Calculated properties

Crystal & Symmetry & System & Functional & Mean atomic volume [A^3/atom] & experimental value \\
\hline
Cr$_{2}$CdTe$_{4}$ & #166 & - & r2SCAN+rVV10 & 25.8 & - \\
gallia & #62 & without spin polarization & DFT (PBE) & 10.2 & Ga2O3 (C2/m): volume = 10.44 Å³/atom (273 K, diffraction) \\
UPt2GaSi & P4/nmm & - & r2SCAN meta-GGA & 18.1 & - \\
Cs3Ba2As2I & C2/c & - & DFT (PBE) & 56.1 & - \\
PtSbI & #216 & - & r2SCAN+rVV10 & 30.9 & - \\
SbBr4Cl & P-1 & - & r2SCAN+D4 & 32.0 & - \\
Ir$_{2}$Fe$_{3}$ & #83 & - & r2SCAN meta-GGA & 13.2 & - \\
PtBaH6 & R-3m, No. 166 & - & r2SCAN+rVV10 & 11.6 & - \\
Be$_{2}$Os & #227 & - & DFT (PBE) & 9.7 & - \\
AgTl$_{3}$Se$_{2}$ & #11 & - & r2SCAN meta-GGA & 29.7 & - \\
LaCmBr6 & R3 & - & r2SCAN+rVV10 & 37.8 & - \\
Bi$_{4}$Pt$_{3}$Nd$_{3}$ & #160 & - & r2SCAN meta-GGA & 28.0 & - \\
AgKSe & #129 & - & rev-vdW-DF2 & 25.7 & volume = 25.84 Å³/atom (diffraction) \\
CaRh2P2 & I4/mmm & - & r2SCAN meta-GGA & 15.6 & - \\
Rb2MnSe2 & Ibam & - & DFT (PBE) & 33.4 & volume = 33.13 Å³/atom (diffraction) \\
LiMg2ReN4 & Pmn21 & - & DFT (PBE) & 12.9 & - \\